1. trigonal ordered Hg$_{0.5}$Zn$_{0.5}$S (space group P3m1, no. 156): PW91 (remark: without LO-TO splitting) top optical phonon 330 cm⁻¹
2. In3Ga (space group Cmmm): PET-OMAD-S (machine-learned potential) (remark: doubtful: it relaxed to a cell whose proportions differ from the given one's by over 8%; without LO-TO splitting) top optical phonon 124 cm⁻¹
3. trigonal ZnCd$_2$Se$_2$Te (space group P3m1, no. 156): PET-OMAD-S (machine-learned potential) (remark: without LO-TO splitting) top optical phonon 214 cm⁻¹
4. CaCu5-type YCu5 (space group P6/mmm): PW91 theoretical band gap 0.00 eV
5. orthorhombic Fe$_3$NiB$_2$ (iron nickel boride) (space group Fmm2, no. 42): MACE-MPA-0 (machine-learned potential) energy of formation -0.26 eV per atom
6. rhombohedral In$_2$AlGaO$_6$ (indium aluminum gallium oxide) (space group R3, no. 146), -3% biaxial strain parallel to (0001): GW (G0W0 from PBE) theoretical smallest direct gap 3.744 eV
7. rhombohedral Li$_4$AgInSi$_2$ (lithium silver indium silicide) (space group R$\bar{3}$m, no. 166): PET-OMat-S (machine-learned potential) elastic constant C11 91.22 GPa, elastic constant C12 31.26 GPa, elastic constant C13 15.81 GPa, elastic constant C33 104.2 GPa, elastic constant C44 12.09 GPa
8. monoclinic PdRuNi$_2$Ge$_2$Si$_2$ (space group Pm, no. 6): PET-OMat-S (machine-learned potential) volume 13.9 Å³ per atom
9. tetragonal Li$_2$MgSb (lithium magnesium antimonide) (space group P4/mmm, no. 123), using the Li$_2$MgBi cell parameters: DFT-PBE lowest optical phonon at the zone centre (negative if imaginary) 121.7 cm⁻¹
10. orthorhombic YAgSTe (space group Pmm2, no. 25), +2% biaxial strain parallel to (001): WC (remark: doubtful: the gap is so narrow that the bands may be crossed or inverted) theoretical smallest direct gap 0.666 eV
11. trigonal ScGe$_2$SbSe$_5$ (space group P3m1, no. 156): DFT (LDA) bulk modulus 54 GPa
12. tetragonal ZrSiS (space group P4/nmm, no. 129), (001)-plane biaxial strain: +1%, cell clamped out of plane: MACE-MPA-0 (machine-learned potential) lowest optical phonon at the zone centre (negative if imaginary) 137.5 cm⁻¹
13. chalcopyrite ZnSiAs$_2$, -3% biaxial strain parallel to (100): DFT-PBE theoretical smallest direct gap 0.849 eV [experiment: unstrained ZnSiAs2 (chalcopyrite, I-42d): smallest direct gap 2.13 eV (298 K)]
14. Sr2ZrSnO6 (space group P4/mmm): MACE-MPA-0 (machine-learned potential) volume 14.3 Å³ per atom
15. tetragonal YAl$_4$N$_5$ (yttrium aluminum nitride) (space group I4/m, no. 87): DFT-PBEsol mean electron mass 0.40 electron masses
16. NbMoO$_4$ (niobium molybdenum oxide), 2D form, in-plane strain: +2.4%, biaxial: DFT-PBE work function 7.71 eV
17. LaBiAl2O6 (space group I-42m): DFT (LDA) volume 10.5 Å³ per atom
18. tetragonal intermetallic Fe$_6$PtAg (space group P4/mmm, no. 123): vdW-DF-cx net moment 2.01 μB per atom
19. hexagonal In$_5$AgTe$_3$ (indium silver telluride) (space group P$\bar{6}$2m, no. 189): DFT-PBE theoretical band gap 0.00 eV
20. 4H-SiC (space group P6$_3$mc, no. 186), +1.2% biaxial strain parallel to (0001): GFN1-xTB (tight binding) volume 11.5 Å³ per atom [experiment: unstrained SiC (R3m): volume 10.33 Å³/atom (diffraction)]
21. ScTeCl, sheet: DFT-r2SCAN lowest optical phonon at the zone centre (negative if imaginary) 125.5 cm⁻¹
22. tetragonal AlSi$_2$NbO$_8$ (space group I$\bar{4}$m2, no. 119): DFT-PBEsol theoretical band gap 2.93 eV
23. TiHf (space group Pmm2): DFT-PBEsol density of states within about 0.2 eV of the Fermi level 0.896 states/eV per atom
24. monoclinic Mg$_3$Al$_2$N$_4$ (magnesium aluminum nitride) (space group C2/c, no. 15), +1% biaxial strain parallel to (100): DFT (LDA) mean electron mass 0.26 electron masses